First-principles data

Within MACE-MPA-0 (machine-learned potential), Cr2ZnO4 [No. 141] (remark: doubtful) is found to have a G_Hill of 61.86 GPa, a VRH-averaged elastic modulus E of 164.6 GPa, a Poisson's ratio (Voigt–Reuss–Hill average) of 0.330, a polycrystalline longitudinal sound velocity of 6.912 km s⁻¹, a polycrystalline transverse sound velocity of 3.481 km s⁻¹ and an elastic-constant Debye temperature T_D of 525.0 K.
Within PET-OMat-S (machine-learned potential), Al2CuNi [No. 123] is found to have a G_Hill of 55.60 GPa, a VRH-averaged elastic modulus E of 146.9 GPa, a stiffness matrix element C11 of 169.9 GPa, a stiffness matrix element C12 of 122.9 GPa, a stiffness matrix element C13 of 121.3 GPa and a stiffness matrix element C33 of 162.9 GPa.
BaO6BrCl [No. 9] was studied in MACE-MPA-0+D3(BJ) (machine-learned potential), where its G_Hill equals 12.11 GPa, its VRH-averaged elastic modulus E equals 29.56 GPa, its Poisson's ratio (Voigt–Reuss–Hill average) equals 0.221, its polycrystalline longitudinal sound velocity equals 3.064 km s⁻¹, its polycrystalline transverse sound velocity equals 1.835 km s⁻¹ and its elastic-constant Debye temperature T_D equals 231.1 K.
Hg5STe4 [No. 139] was studied in PET-MAD-S 1.6 (machine-learned potential), where its G_Hill equals 18.53 GPa, its VRH-averaged elastic modulus E equals 49.47 GPa, its stiffness matrix element C11 equals 77.74 GPa, its stiffness matrix element C12 equals 37.12 GPa, its stiffness matrix element C13 equals 37.78 GPa and its stiffness matrix element C33 equals 69.85 GPa.
Within MACE-MPA-0+D3(BJ) (machine-learned potential), TaLaSn2O6 [No. 148] is found to have a G_Hill of 15.84 GPa, a VRH-averaged elastic modulus E of 44.55 GPa, a stiffness matrix element C11 of 120.9 GPa, a stiffness matrix element C12 of 109.4 GPa, a stiffness matrix element C13 of 39.80 GPa and a stiffness matrix element C33 of 113.4 GPa.
Within PBE, GaInSb2 [P3m1] (remark: doubtful) is found to have a G_Hill of 22.81 GPa, a VRH-averaged elastic modulus E of 57.48 GPa, a stiffness matrix element C11 of 72.38 GPa, a stiffness matrix element C12 of 26.06 GPa, a stiffness matrix element C13 of 18.92 GPa and a stiffness matrix element C33 of 86.83 GPa.
Within PET-OMat-S (machine-learned potential), Li [Im-3m] is found to have a G_Hill of 3.77 GPa, a VRH-averaged elastic modulus E of 10.32 GPa, a stiffness matrix element C11 of 13.96 GPa, a stiffness matrix element C12 of 12.72 GPa, a stiffness matrix element C44 of 9.79 GPa and a Poisson's ratio (Voigt–Reuss–Hill average) of 0.369. Measurements on Li (Im-3m) find a shear modulus of 4 GPa (298 K, Hill average of elastic constants measured by nanoindentation), a Young's modulus of 11.47 GPa (bcc, 83 K), a C11 of 13.5 GPa (cubic, single crystal, 298 K, adiabatic), a C12 of 11.3 GPa (single crystal), a C44 of 9.6 GPa (single crystal) and a Poisson's ratio of 0.359 (bcc).
Within PET-OMat-S (machine-learned potential), AlGaN2 [No. 156] is found to have a G_Hill of 116.3 GPa, a VRH-averaged elastic modulus E of 286.9 GPa, a stiffness matrix element C11 of 351.6 GPa, a stiffness matrix element C12 of 110.6 GPa, a stiffness matrix element C13 of 80.83 GPa and a stiffness matrix element C33 of 363.1 GPa.